Calculations on SrTiInSi2 [P4/mbm] with r²SCAN yield a formation energy of -0.36 eV/atom. With r²SCAN, we obtain for Hf2Mo2N [P4/nmm] a formation energy of -0.83 eV/atom. Calculations on NaAlGe2Se2 [R3m] with r2SCAN+rVV10 yield a formation energy of -0.52 eV/atom. Calculations on Ta4SnAs5 [Pmm2] with r2SCAN+rVV10 yield a formation energy of -0.40 eV/atom. With r²SCAN, we obtain for Hf4W14Bi [P4/mmm] (no spin) a formation energy of 0.02 eV/atom. With r2SCAN+U, we obtain for Cd2NiO3 [P-3m1] a formation energy of -1.24 eV/atom. With r2SCAN+D4, we obtain for S6O18 [P-1] a formation energy of -1.13 eV/atom. Experiment gives SO3 (I, β) a formation enthalpy of -108.63 kcal/mol (298 K). Calculations on barium disilicide [P4_332] with r2SCAN+rVV10 yield a formation energy of -0.47 eV/atom. In experiments on BaSi2 (Pnma), the formation enthalpy is -140 kJ/mol (powder, Knudsen effusion vapour pressures). Calculations on YNiRuIrPdZn [Pm] with r²SCAN yield a formation energy of -0.33 eV/atom. Calculations on SnMoSe5 [P1] with r2SCAN+rVV10 yield a formation energy of -0.48 eV/atom. Calculations on luberoite (Pt5Se4) (no spin) with r2SCAN+rVV10 yield a formation energy of -0.07 eV/atom. Measurements on Pt5Se4 (monoclinic, P21/c) find a formation enthalpy of -242.7 kJ/mol (298 K). Calculations on boron oxide [P3_2] with r2SCANh yield a formation energy of -2.54 eV/atom. Experimentally, B2O3 (hexagonal, P3121) has a formation enthalpy of -1273.5 kJ/mol (298 K). Calculations on Sr4ON2 [C2/m] with r²SCAN yield a formation energy of -1.27 eV/atom. Calculations on NiFe2Se3 [Pmmn] with r2SCAN+rVV10 yield a formation energy of -0.35 eV/atom. With r²SCAN, we obtain for Nb2V5MnSiB4 [I4cm] a formation energy of -0.70 eV/atom. With r2SCAN+rVV10, we obtain for CoS [P1] (no spin) a formation energy of -0.41 eV/atom. Measurements on CoS (α) find a formation enthalpy of -19.8 kcal/mol (298 K). With r²SCAN, we obtain for YCr [P4/nmm] a formation energy of 0.23 eV/atom. With r2SCAN+U, we obtain for Y2FeMoO6 [P21/c] a formation energy of -2.92 eV/atom. With r²SCAN, we obtain for Sr2ZrSe4 [P6_3/mmc] a formation energy of -1.84 eV/atom. Calculations on Ti2RhCu2Ge2Si2 [P4/mmm] with r²SCAN yield a formation energy of -0.23 eV/atom. Calculations on BaGa5Si3 [P1] with r²SCAN yield a formation energy of -0.24 eV/atom. With r2SCAN+rVV10, we obtain for CaY2Te4 [P2/m] a formation energy of -1.74 eV/atom. Calculations on Li3NiMnAlMo2O8 [C222] with r2SCAN+U yield a formation energy of -2.16 eV/atom. Calculations on HgMn2UO6 [R3] with r2SCAN+U+rVV10 yield a formation energy of -2.20 eV/atom. With r²SCAN, we obtain for Ni2WAl [P-1] a formation energy of -0.30 eV/atom. Calculations on AcW2As5 [P2_1] (no spin) with r2SCAN+rVV10 yield a formation energy of -0.43 eV/atom. With r2SCAN+rVV10, we obtain for AgSiTe2 [Pc] a formation energy of -0.08 eV/atom. Calculations on In13P11S3 [Cc] with r2SCAN+rVV10 yield a formation energy of -0.41 eV/atom. With r2SCAN+rVV10, we obtain for BiPd2ZrS6 [P2_1/c] a formation energy of -0.79 eV/atom. Calculations on Sr2FeCrO5 [P63/mmc] with r2SCAN+U yield a formation energy of -2.46 eV/atom. Calculations on Mo8O21 [C2] with HSE yield a formation energy of -1.84 eV/atom. With r2SCAN+rVV10, we obtain for V2O5 [P-62m] a formation energy of -2.29 eV/atom. In the lab, V2O5 (Pmmn) shows a formation enthalpy of -373 kcal/mol (298 K).